compound; space group; case; method; remark; result; experiment
AlGaIn2Sb4; Pmm2, orthorhombic; substitutional Mg impurity at the In site, 1 of 8 replaced; PBEsol; -; "lattice constant a 4.436 Å; lattice constant b 8.900 Å; lattice constant c 6.385 Å; mean distance from the doped site to its 4 nearest neighbours 2.765 Å; change in volume per atom -0.367 %"; -
(001) GeSiO4 surface; P-42_1m, tetragonal; 11.2 Å thick film; LDA; -; electron affinity 5.9 eV; -
ScCuAsCl; R3m, rhombohedral; ultrathin sheet, 1 monolayer; LDA; -; density of states within about 0.2 eV of the Fermi level 0.944 states/eV per atom; -
ZnInSiN3; Cc, monoclinic; -; r2SCAN; -; volume 12 Å³/atom; -
Rb4F2BrCl; P4/m, tetragonal; -; HSE06@PBE; -; theoretical band gap 4.8 eV; -
(11-20) BiAu2In surface; P-6m2, hexagonal; 4.4 Å thick film; r2SCAN; -; work function 4.2 eV; -
BaSnPCl; R3m; sheet, 2 layers; LDA; doubtful; electron affinity 4.0 eV; -
(001) monoclinic TaLaO4 surface; -; 3.8 Å thick film; LDA; -; theoretical band gap 4.3 eV; -
Cs4SnGeI11Cl; Cm; -; r2SCAN; -; "mean distance from Cl to its nearest neighbour 2.320 Å; mean distance from I to its nearest neighbour 2.832 Å"; -
(110) Au surface; -; 22.9 Å thick film; LDA; -; density of states within about 0.2 eV of the Fermi level 0.311 states/eV per atom; -
beta-Ge3N4; P63/m; Al substituting for Ge, 1 in 12; PBEsol+D3(BJ); doubtful; "net spin moment of the cell 0.002 μB; largest spin moment on one atom 0.000 μB"; -
Al2TeSe; R3m, rhombohedral; ultrathin sheet, 3-layer-thick film; SevenNet-l3i5+D3(BJ) (machine-learned potential); -; cleavage energy 0.2 J/m2; -
(001) FeRbS2 surface; C2/c, monoclinic; 4.8 Å thick film; r2SCAN; -; magnetic moment 0.8 μB/atom; -
(100) PbGeSSe surface; Pmn2_1, orthorhombic; 4.0 Å thick film; PBEsol; -; "mean distance to the nearest neighbour 2.640 Å; distance between the film's outermost nuclei 2.240 Å; shortest distance between two atoms 2.600 Å"; -
SnO2; -; (100) thin film, t ≈ 11 Å, outermost O atoms replaced with Se; PBEsol; -; "mean distance to the nearest neighbour 2.113 Å; height between the outermost atoms 12.03 Å; distance from a replaced site to the nearest atom of the rest of the film 2.571 Å"; -
Ga2In4Se5S; -; neutral Ga-on-In antisite (site 2 of 4) in a sheet, 36-atom simulation cell; PBE; doubtful; ionization potential 6.0 eV; -
(100) FeB-type HfSi surface; -; 13.7 Å thick film; PET-OMat-S (machine-learned potential); -; surface energy 2.3 J/m2; -
Ti4N4SO; Cm, monoclinic; -; SevenNet-0 (machine-learned potential); -; "shear modulus (Hill average) 19.40 GPa; Young's modulus (Hill average) 50.49 GPa; highest zone-centre vibration of the computed cell 747.5 cm⁻¹; Poisson's ratio (Hill average) 0.301; longitudinal speed of sound in a polycrystal 4.890 km/s; transverse speed of sound in a polycrystal 2.608 km/s"; -
GaBP2; P-4m2, tetragonal; substitutional Cd impurity at the Ga site, with 25% cadmium; PBE; -; theoretical gap between filled and empty levels 0.000 eV; -
HfZrMo2Si2; Pmc21; neutral O interstitial, 24-atom cell, from the pure elements; PBEsol; -; formation energy -2.6 eV; -
C2As2Te; -; ultrathin sheet; r2SCAN; -; work function 4.8 eV; -
SnSi3O8; Cmmm, orthorhombic; -; HSE06@PBE; -; "theoretical widest gap near the Fermi level 5.752 eV; theoretical gap between filled and empty levels 5.752 eV"; -
Li2Fe2PAs; P4mm; -; LDA; -; density of states within about 0.4 eV of the Fermi level 0.535 states/eV per atom; -
K2NaLiAu4S4; Imm2; -; PBE; doubtful; lattice constant b 14.01 Å; -
MgCaF4; P4/mmm, tetragonal; -; PW91; -; energy of mixing from CaF2 and MgF2 in the Fm-3m structure 43.64 meV/atom; -
GaAl4P3As2; Imm2; (100) surface, 7.9 Å film; PBEsol; doubtful: it includes the strain energy of another functional's geometry; surface energy 0.9 J/m2; -
BiSbBr6; R3; sheet, 2 layers; PBE0@PBE; -; theoretical band gap 3.9 eV; -
TiNbMo2; Imm2; -; r2SCAN+rVV10; -; "density of states within about 0.2 eV of the Fermi level 0.802 states/eV per atom; mean Fermi velocity 4.485 10⁵ m/s"; -
β-Ag2Te; P2_1/c, monoclinic; -; PET-OMat-S (machine-learned potential); -; formation energy -0.1 eV/atom; formation enthalpy -37.22 kJ/mol, or -0.1286 eV/atom (tabulated standard enthalpy of formation)
C40 TaSi2; P6422; (0001) surface, 6.6 Å film; PBE; -; density of states within about 0.2 eV of the Fermi level 0.866 states/eV per atom; -
Ta2SrBaO6; P4/mmm, tetragonal; neutral Ta monovacancy, 30-atom host supercell, chemical potentials taken from the elemental phases; LDA; doubtful: it includes the strain energy of another functional's geometry; formation energy 2.1 eV; -
reidite (ZrSiO4); I41/a; (001) surface, 8.0 Å film; PBE; -; surface energy 0.9 J/m2; -